Computed values

La3Rh2In3 (space group P-62m) / HSE12s / density of states within about 0.2 eV of the Fermi level: 0.588 states/eV per atom
tetragonal silicon disulfide (space group I-42d), +0.5% [100] uniaxial strain / r2SCAN / lowest optical phonon at the zone centre (negative if imaginary): 124.2 cm⁻¹
ScSbSe (space group P4/nmm), +1.5% [001] uniaxial strain / HSE06 / calculated band gap: 0.00 eV
B6Sb5P (space group P31m) / r²SCAN+D3(BJ)-ATM (remark: without LO-TO splitting) / top optical phonon: 696 cm⁻¹
AuAt (space group F-43m) / PBEsol / volume: 35.3 Å³ per atom
AgZr4InC2 (space group P-6m2) / PBEsol (remark: without LO-TO splitting) / top optical phonon: 575 cm⁻¹
pyrochlore lutetium titanate (space group Fd-3m), under 1.5 GPa pressure / PBEsol (remark: without LO-TO splitting) / top optical phonon: 793 cm⁻¹
NaAgC2N2 (space group R-3m) / LDA / volume: 15.2 Å³ per atom [measured: NaAgC2N2 (C2/c): volume 17.61 Å³/atom (diffraction)]
4H-zinc sulfide, -2% [11-20] uniaxial strain / PBEsol (remark: without LO-TO splitting) / top optical phonon: 340 cm⁻¹ [measured: unstrained ZnS (F-43m): highest zone-centre phonon 276.9 cm⁻¹ (inelastic neutron scattering at room temperature)]
CaNi2GaSi (space group I4mm) / PET-OMat-S (machine-learned potential) / volume: 16.2 Å³ per atom
InGa5N6 (space group P31m) / HSE12s / calculated band gap: 2.81 eV
Co2PtNi (space group I4/mmm), biaxially strained by -3% in the (100) plane / EAM (force field) / volume: 11.5 Å³ per atom
InSiCN (space group P3m1) / PBEsol / static permittivity: 11.5
Cr2PtAu5 (space group I4/mmm) / LDA / density of states within about 0.2 eV of the Fermi level: 0.533 states/eV per atom / spin polarisation near the Fermi level: 60.75 % / largest spin moment on one atom: 3.704 μB
Hf2BiN (space group P63/mmc) / r²SCAN+SOC / density of states within about 0.2 eV of the Fermi level: 0.397 states/eV per atom
Mn3Ga (space group Fm-3m) / r2SCAN / lattice constant a: 6.157 Å / density: 6.673 g/cm³ / mean distance to the nearest neighbour: 2.666 Å [measured: Mn3Ga (D0_3, Fm-3m): a = 5.91 Å (cubic, out-of-plane parameter, film on V (001)); Mn3Ga (tetragonal, I4/mmm): density 7184 kg/m³ (300 K, from X-ray cell)]